formula	space group	method	average volume per atom [Å³ per atom]	measured
Cs3Sn2Br4Cl3	Immm	r2SCAN+rVV10	38.2	-
BiOF (bismuth oxide fluoride)	R-3m	DFT (r2SCAN)	15.5	BiOF (P4/nmm): volume 14.66 Å³/atom (diffraction)
ZrCrPt14	P4/mmm	DFT (r2SCAN)	15.4	-
Cs2NaSnSb2	Ibam	r2SCAN+rVV10	39.5	-
CaNi6Sn6	Immm	DFT (r2SCAN)	16.6	-
C4H12F3FeN2O4S	P-1	r2SCAN+rVV10	8.3	volume 8.73 Å³/atom (293 K, diffraction)
C13H9NO3	P-1	r2SCAN+rVV10	9.6	-
HfZr3Ni2	P4mm	DFT (r2SCAN)	18.3	-
Ca2Ir2Zn	Immm	DFT (r2SCAN)	20.4	-
CaScAu2	P4/mmm	DFT (r2SCAN)	21.0	-
MgV4S8	R-3m	DFT (r2SCAN)	18.5	-
InTa2S4	Imm2	DFT (r2SCAN)	22.2	-